CdSnSeTe (R3m) by r2SCAN+D3(BJ) -> average volume per atom 33 A^3/atom
PbSeSnTe (C2) by PET-OMat-S (machine-learned potential) -> average volume per atom 32 A^3/atom
Ta2MoO6 (C2/m) by PBEsol (remark: doubtful) -> average volume per atom 11 A^3/atom
Ag5In2Sn2 (P-1) by SevenNet-l3i5 (machine-learned potential) (remark: doubtful: it relaxed to a cell whose proportions differ from the given one's by over 8%) -> average volume per atom 22 A^3/atom
ordered Sr0.5Ca1.5AuZn3 (Pm) by PBEsol -> average volume per atom 21 A^3/atom
AuCCoY2 (Cmmm) by r2SCAN -> average volume per atom 18 A^3/atom
Br2Cl4K2Mn (I4/mmm) by PBEsol -> average volume per atom 26 A^3/atom
AuPd8 (I4/mmm) by r2SCAN -> average volume per atom 15 A^3/atom
Y2Rh2Zn (Immm) by MACE-MPA-0 (machine-learned potential) -> average volume per atom 20 A^3/atom
Au2Tm (I4/mmm) by r2SCAN -> average volume per atom 21 A^3/atom; vs lab value: volume 19.69 Å³/atom (diffraction)
SbSc4Te3 (Pmm2) by HSE06 -> average volume per atom 26 A^3/atom
CuAlSSe (Ama2) by PBEsol -> average volume per atom 20 A^3/atom